DFT results

YCoTeSe (P3m1); PBE; calculated band gap 0.0 eV
Cd2Al3GaS8 (C2), +3% biaxial strain in the (010) plane; PBEsol; volume 23 Å³ per atom
TaNbO$_{5}$ (P2$_{1}$/m), under biaxial strain of +3% in the (001) plane, other dimensions fixed; HSE06@PBE; calculated smallest direct gap 3.703 eV
CdO (P4/nmm); PBE+D3(BJ) (remark: without LO-TO splitting); top optical phonon 448 cm⁻¹ [observed: CdO (rocksalt, Fm-3m): highest zone-centre phonon = 262 cm⁻¹ (infrared measurements)]
BiFe$_{2}$SbO$_{6}$ (Cm), under biaxial strain of -2% in the (100) plane; PBE; longest distance from Sb to its first shell of neighbours 2.095 Å; strain normal to the (100) plane 0.564 %
Ag$_{4}$AsF (R$\bar{3}$m), under 5 GPa; PBEsol; density of states within about 0.2 eV of the Fermi level 0.172 states/eV per atom
wurtzite GaN (P63mc), +3% biaxial strain in the (0001) plane; PBE; calculated smallest direct gap 1.333 eV [observed: unstrained GaN (wurtzite, P63mc): band gap = 3.39 eV (298 K)]
ordered Ga$_{0.5}$Al$_{0.5}$As (P3m1); PBEsol+D3(BJ); energy of formation -0.3 eV per atom
PbFe$_{2}$O$_{3}$ (P2$_{1}$/m); PBE+U; energy of formation -1.4 eV per atom
Ni$_{2}$CuSn (F$\bar{4}$3m), under 8 GPa; PBEsol; calculated band gap 0.0 eV
GeScSb$_{3}$Te$_{7}$ (P3m1); rev-vdW-DF2; energy of formation -0.3 eV per atom
GeSi2 (Imm2), at 0.5 GPa; PBEsol; volume 21 Å³ per atom
TiNF (F$\bar{4}$3m), lattice parameters set to HfNF values; PBE+U (remark: without LO-TO splitting); top optical phonon 429 cm⁻¹
MgMn$_{3}$S$_{4}$ (P$\bar{4}$m2); PBEsol; density 3.272 g/cm³; mean distance to the nearest neighbour 2.344 Å; lattice constant a 3.839 Å; lattice constant c 10.93 Å; mean distance from the S site to its 4 nearest neighbours 2.357 Å
SnZnSSe (R3m); MACE-MPA-0 (machine-learned potential) (remark: doubtful: it relaxed to a cell whose proportions differ from the given one's by over 8%); bulk modulus 18 GPa
GaBCO, nanosheet; PBE (remark: doubtful); electron affinity 5.1 eV
Ta3VSe10 (Pm); PBE (remark: doubtful: it includes the strain energy of another functional's geometry); energy of formation -0.4 eV per atom
ordered SnS$_{0.25}$Se$_{0.75}$ (Pm), ε_[001] = +1%, uniaxial; PBE; mean electron mass 0.15 electron masses
TaVO$_{4}$ (Cmmm), lattice parameters set to TaNbO$_{4}$ values; PBE; mean distance to the nearest neighbour 2.018 Å; mean distance from the V site to its 6 nearest neighbours 2.069 Å
Ta$_{3}$VW$_{2}$N$_{6}$ (Pmm2); PBEsol; density of states within about 0.4 eV of the Fermi level 0.342 states/eV per atom
ReIrCu2N6 (R-3), at 12 GPa; LDA; volume 10 Å³ per atom
Sn$_{5}$Ge (Cm), under biaxial strain of +1.2% in the (010) plane; TPSS; density of states within about 0.4 eV of the Fermi level 0.107 states/eV per atom
tetragonal WSi2 (I4/mmm), -2.25% biaxial strain in the (100) plane, other dimensions held; PBE; calculated band gap 0.0 eV [observed: WSi2 (hexagonal, P6222): band gap = 0.4 eV (film, from temperature dependence of resistivity, resistivity versus temperature)]
BiSbSe4 (Cmcm); PBEsol (remark: without LO-TO splitting); top optical phonon 254 cm⁻¹
ordered NiGe$_{0.25}$Si$_{0.75}$ (R3); PBEsol; lattice constant a 6.363 Å; lattice constant c 7.899 Å; density 7.044 g/cm³; mean distance to the nearest neighbour 2.361 Å; shortest distance from Si to its first shell of neighbours 2.342 Å; longest distance from Si to its first shell of neighbours 2.825 Å
VNbC$_{2}$ (P$\bar{6}$m2); MACE-MPA-0 (machine-learned potential) (remark: doubtful: it relaxed to a cell whose proportions differ from the given one's by over 8%); volume 10 Å³ per atom
WMoCSi (P3m1); MACE-MPA-0 (machine-learned potential); volume 12 Å³ per atom
ZrGeSi$_{2}$O$_{8}$ (C2/m), under 6 GPa; r2SCAN; mean electron mass 1.13 electron masses
Rb$_{2}$PtC$_{2}$ (P$\bar{3}$m1), lattice parameters set to K$_{2}$PtC$_{2}$ values; PBEsol; mean distance to the nearest neighbour 2.096 Å; mean distance from the Rb site to its 3 nearest neighbours 2.992 Å
Ge3Si3N8 (P-6), -2% biaxial strain in the (0001) plane; PBEsol; hole mass (harmonic mean over directions) 1.278 m_e; energy relative to the unstrained cell 13.67 meV/atom; mean in-plane stress, positive in tension -9.547 GPa
Li4CuF5 (I4/mmm); r2SCAN; calculated band gap 0.0 eV
hexagonal ZnS, under biaxial strain of -1% in the (0001) plane; PBE; lowest optical phonon at the zone centre (negative if imaginary) 68.64 cm⁻¹; mean electronic relative permittivity 5.846 [observed: unstrained ZnS (phase not stated): electronic permittivity = 5.13 (single crystal, square of refractive index extrapolated to long wavelength, prism refraction)]